Computed values

Task: estimate the DFT (LDA) result for Bi3SbS2Te4 [Cm].
Answer: lattice constant a 19.42 Å, lattice constant b 4.196 Å, lattice constant c 7.253 Å, density 7.514 g/cm³, mean distance to the nearest neighbour 2.880 Å and β of the conventional cell 98.21 °

Q: What does DFT (r2SCAN) give for Hf-site Ti (Ti(Hf)) (3-fold site) in Hf₈C₅ [R3̄m, #166] (1 in every 16 substituted)?
A: The lattice constant a is 6.530 Å, the lattice constant c is 15.95 Å, the mean distance from the doped site to its 3 nearest neighbours is 2.164 Å and the change in volume per atom is -0.898 %.

Task: estimate the DFT (PBE) result for Se-site As (As(Se)) in AgCrSSe [R3m, #160] (1 in every 7 substituted).
Answer: lattice constant a 3.630 Å, lattice constant c 20.86 Å, mean distance from the doped site to its 6 nearest neighbours 2.573 Å and change in volume per atom -0.556 %

Q: What does rev-vdW-DF2 give for Se-site Sb (Sb(Se)) (next to 3 Pt) in HfPtSe₄ [P3̄m1, #164] (25% Sb substitution)?
A: The lattice constant a is 3.801 Å, the lattice constant c is 11.54 Å, the mean distance from the doped site to its 3 nearest neighbours is 2.657 Å and the change in volume per atom is 3.290 %.

Q: What does DFT (r2SCAN) give for Al-site Si (Si(Al)) in ordered In₀.₅Al₀.₅P [P4̄m2, #115] (1 in every 8 substituted)?
A: The lattice constant a is 4.025 Å, the lattice constant c is 11.25 Å, the mean distance from the doped site to its 4 nearest neighbours is 2.318 Å and the change in volume per atom is -0.663 %.

Q: What does DFT (PBE) give for Rh [Cmcm, #63]?
A: The lattice constant a is 2.722 Å, the lattice constant b is 4.717 Å, the lattice constant c is 4.389 Å, the density is 12.13 g/cm³, the mean distance to the nearest neighbour is 2.699 Å and the mean distance from Rh to its 12 nearest neighbours is 2.711 Å.
Experiment gives Rh (Fm-3m) a density of 12.41 g/cm³ (wrought metal).

Q: What does DFT (PBEsol) give for Co-site Ag (Ag(Co)) in delafossite PtCoO₂ (1 in every 7 substituted)?
A: The lattice constant a is 2.848 Å, the lattice constant c is 17.87 Å, the mean distance from the doped site to its 6 nearest neighbours is 2.104 Å and the change in volume per atom is 3.704 %.

Q: What does DFT (PBE) give for ordered Ti₀.₅Zr₀.₅N [R3̄m, #166]?
A: The lattice constant a is 3.141 Å and the lattice constant c is 15.29 Å.

Task: estimate the DFT (PBEsol) result for Au substituting for Co (site 1 of 2) in Co2NiAgAl4 [Pmmm] (25% Au).
Answer: lattice constant a 3.076 Å, lattice constant b 5.832 Å, lattice constant c 5.850 Å, mean distance from the doped site to its 8 nearest neighbours 2.599 Å and change in volume per atom 4.756 %

Task: estimate the DFT (PBEsol) result for a thin (100)-oriented layer of ordered Mg₀.₆Zn₀.₄O (≈13-Å-thick layer, film plane {211} in the underlying cubic frame).
Answer: lattice constant a 3.001 Å, lattice constant b 7.335 Å, mean distance to the nearest neighbour 2.007 Å and height between the outermost atoms 11.83 Å

Task: estimate the DFT (PBEsol) result for N substituting for Si (next to 1 C) in Si7C [P-43m] (1 in 28).
Answer: lattice constant a 5.136 Å, mean distance from the doped site to its nearest neighbour 1.783 Å and change in volume per atom -1.879 %

Task: estimate the DFT (PBEsol) result for a thin (110)-oriented layer of W (≈11-Å-thick layer).
Answer: lattice constant a 3.152 Å, lattice constant b 4.458 Å, mean distance to the nearest neighbour 2.681 Å and height between the outermost atoms 8.789 Å

Q: What does PBE+D3(BJ) give for Sb₆SeTe₈ [P1, #1]?
A: The lattice constant a is 4.245 Å, the lattice constant b is 10.20 Å and the lattice constant c is 11.23 Å.

Q: What does DFT (PBEsol) give for ordered Mg₀.₅Zn₀.₅O [Cm, #8]?
A: The lattice constant a is 11.71 Å, the lattice constant b is 3.270 Å, the lattice constant c is 5.612 Å, the density is 4.262 g/cm³, the mean distance to the nearest neighbour is 1.968 Å and the β of the conventional cell is 118.1 °.

Task: estimate the rev-vdW-DF2 result for ordered MoSe₁.₅Te₀.₅ [P3m1, #156].
Answer: lattice constant a 3.360 Å and lattice constant c 13.27 Å

Task: estimate the DFT (PBEsol) result for ScTlSe₂ [R3̄m, #166].
Answer: lattice constant a 3.901 Å, lattice constant c 22.76 Å, density 6.763 g/cm³, mean distance to the nearest neighbour 2.834 Å and shortest distance between two atoms 2.708 Å
As measured, it has a = 3.937, c = 23.194 Å (powder).